compound & space group & system & experimental value & functional & remark & result \\
\hline
trigonal Mo₂Zn₉Al₃ & P3̄m1 & point defect Al_{Mo}[0], periodic cell with 42 atoms & - & r2SCAN+rVV10 & - & density of states within about 0.4 eV of the Fermi level 0.232 states/eV per atom \\
CaZnSn & F-43m & - & - & DFT-HSE06 & - & calculated band gap 0.00 eV \\
orthorhombic ScTa₂Ru(010) & Immm & thickness t = 9.0 Å & - & HISS & - & calculated band gap 0.00 eV \\
monoclinic CsK₃Au₂Sb₂ & Pm & point defect V_{Au}[0], periodic cell with 32 atoms & - & DFT-HSE06 & - & calculated widest gap near the Fermi level 1.011 eV; calculated gap between filled and empty levels 0.000 eV \\
Ba2ZrSnO6 & I4/mmm & F substituting for O, 1 in 18 & undoped BaZr0.5Sn0.5O3 (alloy, Pm-3m): band gap = 4.2 eV (UV-vis diffuse reflectance at room temperature) & DFT-HSE06 & doubtful: a missing or small moment may come from starting with too little spin, or none & calculated widest gap near the Fermi level 3.956 eV; calculated gap between filled and empty levels 0.000 eV; net spin moment of the cell 0.000 μB; largest spin moment on one atom 0.000 μB \\
tetragonal Rh₂AgSe₄ & I4₁/amd & point defect I_{Se}, 1 in every 16 substituted & - & DFT-PBEsol & - & substitution energy 0.16 eV \\
monoclinic Zr₆TiVN₂ & Cm & - & - & DFT (LDA) & - & density of states within about 0.4 eV of the Fermi level 0.999 states/eV per atom \\
hexagonal Sc₃RhNi₂Sn₃(101̄0) & P6̄2m & thickness t = 18.8 Å & - & DFT-r2SCAN & - & surface energy 1.61 J/m2 \\
monoclinic Sn₃Ge₅Si₄ & Pm & point defect B_{Si} (next to 3 Ge and 1 Si), 25% B substitution & - & DFT-PBEsol & - & density of states within about 0.4 eV of the Fermi level 0.181 states/eV per atom \\
tetragonal LaRhGa(100) & P4/nmm & thickness t = 6.4 Å & - & r2SCAN+D3(BJ)+SOC & - & surface energy 1.26 J/m2 \\
TiCoNiCu & - & (110) surface slab, approximately 8 Å thick, with Mo on the outermost Cu sites & - & DFT-r2SCAN & - & density of states within about 0.2 eV of the Fermi level 0.885 states/eV per atom \\
AlB2-type VB₂ & P6/mmm & point defect Cᵢ[0], B-rich limit, 24-atom supercell & - & PET-OMat-S (machine-learned potential) & - & formation energy 5.92 eV \\
HfTeH2 & R3m & (11-20) surface, 5.3 Å film & - & DFT-PBEsol & - & electron affinity 4.12 eV \\
tetragonal TaVAl₆ & P4/mmm & - & - & SCAN & doubtful: it includes the strain energy of another functional's geometry & formation energy -0.33 eV/atom \\
Ca2IrNi4Sb3 & C222 & As substituting for Sb (4-fold site), 1 in 9 & - & DFT-HSE06 & doubtful: it includes the strain energy of another functional's geometry & substitution energy 0.01 eV \\
tetragonal Rb₂VF₄ & I4/mmm & point defect Cs_{Rb}, 1 in every 8 substituted & - & PBEsol+DMFT & - & largest lasting moment of a d shell in the paramagnet 2.981 μB; largest instantaneous moment of a d shell 3.011 μB \\
A15 Mo₃Ge & - & - & - & optB88-vdW & - & density of states within about 0.4 eV of the Fermi level 0.517 states/eV per atom \\
trigonal Cd₄SSe₃ & P3m1 & point defect Ga_{Cd} (site 3 of 8), 1 in every 24 substituted & - & vdW-DF-cx & doubtful: it includes the strain energy of another functional's geometry & substitution energy 0.66 eV \\
tetragonal Zr₂RuPd(110) & P4/mmm & thickness t = 9.1 Å & - & DFT-r2SCAN & - & density of states within about 0.2 eV of the Fermi level 0.785 states/eV per atom \\
trigonal Al₂PAs & P3m1 & point defect Asᵢ[0], periodic cell with 64 atoms & - & DFT-HSE06 & - & calculated gap between filled and empty levels 0.000 eV \\
tetragonal HfZrCN & P4mm & point defect Zr_{Hf}[0] (next to 1 C and 5 N), periodic cell with 48 atoms & - & DFT-r2SCAN & - & density of states within about 0.4 eV of the Fermi level 0.226 states/eV per atom \\
EuGe2-type BaSi₂ & - & point defect Auᵢ[0], Ba-rich limit, 27-atom supercell & - & r2SCAN+SOC & - & formation energy 1.39 eV \\
tetragonal BaAl₂Te₄(100) & P4/nbm & thickness t = 16.9 Å & - & DFT (LDA) & - & ionization potential 5.70 eV \\
hexagonal YRh₂Sn & P6₃/mmc & point defect In_{Sn}, 1 in every 8 substituted & - & r2SCAN+SOC & doubtful: it includes the strain energy of another functional's geometry & substitution energy 0.45 eV \\
monoclinic WMo₂SnS₈ & Pm & - & - & r2SCAN+D3(BJ) & - & volume 19.2 Å³/atom \\
monoclinic Y₂Au₂SiGe & Cm & - & - & DFT-r2SCAN & doubtful: the average over energy may be far from the value at the Fermi level itself, and can even change the other way & density of states within about 0.4 eV of the Fermi level 0.385 states/eV per atom \\
tetragonal AuCuIn₄(101) & P4/mmm & thickness t = 7.4 Å & - & DFT-r2SCAN & - & surface energy 0.70 J/m2 \\
cubic FeRh₂In(110) & Fm3̄m & thickness t = 4.4 Å & - & DFT-HSE06 & - & magnetic moment 1.21 μB/atom \\
orthorhombic Ca₂CuZn₄Si₃ & C222 & point defect Sb_{Si} (4-fold site), 1 in every 9 substituted & - & BEEF-vdW & - & substitution energy -0.20 eV \\
triclinic AgBSe₂ & P1 & - & - & DFT-HSE06 & - & calculated widest gap near the Fermi level 1.813 eV; calculated gap between filled and empty levels 1.813 eV \\
MnGaSn & - & (001) surface slab, approximately 12 Å thick, with Ge on the outermost Sn sites & - & HISS & - & calculated band gap 0.00 eV \\
monoclinic FeCoAs₄ & P2/m & point defect Pb_{As} (next to 1 As, 2 Co and 1 Fe), 1 in every 16 substituted & - & DFT-r2SCAN & doubtful: the average over energy may be far from the value at the Fermi level itself, and can even change the other way & density of states within about 0.4 eV of the Fermi level 0.262 states/eV per atom \\